crystal  space group  system  method  remark  result  experimental value
4H-SiC  P63mc, no. 186  -  PET-OMat-S (machine-learned potential)  -  E_f -0.26 eV/atom  formation enthalpy -66.6 kJ/mol (4H)
ZrSe2  Fm-3m  -  WC  doubtful  average DOS within approximately ±0.2 eV of the Fermi level 0.491 states/eV per atom  -
Tl2Ga2Se3Te  P3m1, no. 156  -  r2SCAN+D3(BJ)  -  crystal density 6.543 g/cm³; average nearest-neighbor distance ⟨dNN⟩ 2.613 Å; a 4.000 Å; c lattice constant 33.44 Å; ⟨d⟩ from the Tl site to its 4 NNs 2.730 Å  -
ordered Mg0.625Zn0.375O  R3m, no. 160  biaxial ε∥ = -1.5%, (0001) plane  DFT-PBEsol  -  average volume per atom 9.3 Å³/atom  -
Sb4Se2STe3  Cm  +3% biaxial strain in the (010) plane  DFT-PBEsol  -  average volume per atom 29.3 Å³/atom  -
MgAl  Imma, no. 74  -  EAM (force field)  -  average volume per atom 19.2 Å³/atom  -
B1 ZrC  -  uniaxial strain ε = +3% along [001]  RPBE  -  average volume per atom 13.5 Å³/atom  unstrained ZrC (Fm-3m): volume 12.98 Å³/atom (298 K, diffraction)
H2MnFeO4  Pmc21  -0.5% uniaxial strain along [010]  DFT-PBEsol  -  average DOS within approximately ±0.4 eV of the Fermi level 0.401 states/eV per atom; near-EF spin polarization -52.00 %; maximum local spin moment 3.478 μ_B; energy difference ΔE with respect to the unstrained lattice 0.158 meV/atom; stress along the uniaxial loading direction (positive for tension) -0.762 GPa  -